Simulation summary

compound, symmetry, system, experiment, functional, remark, result
Hf6NiGa2, "P-62m, no. 189", -0.5% uniaxial strain along [0001], -, r2SCAN meta-GGA, -, volume per atom 19 Å^3/atom
MgCoSn, "P4/nmm, no. 129", on the lattice of MgCoGe, -, HSE06 hybrid DFT, -, mean density of states in a window of roughly ±0.2 eV centred on EF 0.295 states/eV per atom; C11 275.3 GPa; C12 125.1 GPa; C13 89.67 GPa; C33 263.4 GPa; C44 -15.62 GPa
SiGa, I-4m2, -, -, PET-MAD-S 1.6 (machine-learned potential), -, volume per atom 17 Å^3/atom
Fe2Co2Al, "R-3m, no. 166", -, -, PET-OMat-S (machine-learned potential), -, volume per atom 12 Å^3/atom
PuSb, "P4/mmm, no. 123", -, "PuSb (Fm-3m): ordered moment 0.75 μB (single crystal, for Pu, neutron diffraction)", HSE06 hybrid DFT, doubtful: it relaxed to a cell whose proportions differ from the given one's by over 8%, mean density of states in a window of roughly ±0.2 eV centred on EF 0.558 states/eV per atom; spin polarization near the Fermi level 14.03 %; maximum spin magnetic moment on a single atom 5.143 μ_B
Pb4Hg2Se3Te3, "Cm, no. 8", at 1.5 GPa, -, WC, -, mean density of states in a window of roughly ±0.4 eV centred on EF 0.186 states/eV per atom
C4Cl3CoO4Si, "R3, no. 146", at 4.5 GPa, -, rVV10, doubtful, hole effective mass (harmonic mean over directions) 5.272 m_e
MgCl2, -, "sheet, +1% biaxial strain in its plane", -, DFT-LDA, -, computed energy gap 6.0 eV
Nd2Rh2Al, Immm, at 5 GPa, -, r2SCAN meta-GGA, -, mean density of states in a window of roughly ±0.2 eV centred on EF 0.840 states/eV per atom; spin polarization near the Fermi level 29.28 %; maximum spin magnetic moment on a single atom 2.823 μ_B
IrCr2SbO8, "Cmmm, no. 65", -0.75% uniaxial strain along [001], -, DFT (PBEsol), -, "mean density of states in a window of roughly ±0.4 eV centred on EF 0.274 states/eV per atom; spin polarization near the Fermi level 78.73 %; maximum spin magnetic moment on a single atom 2.300 μ_B; E_strain 0.733 meV atom⁻¹; uniaxial stress (+ tensile, − compressive) -2.837 GPa"
HfTe2, "P63mc, no. 186", -, -, HSE06+D3(BJ), doubtful: it includes the strain energy of another functional's geometry, formation energy per atom -0.9 eV atom⁻¹
Ni2PdIn4, R-3m, -, -, DFT (PBEsol), -, mean density of states in a window of roughly ±0.2 eV centred on EF 0.529 states/eV per atom; modulus of rigidity (Hill average) 20.52 GPa; E_Hill 57.55 GPa; C11 110.1 GPa; C12 91.11 GPa; C13 90.93 GPa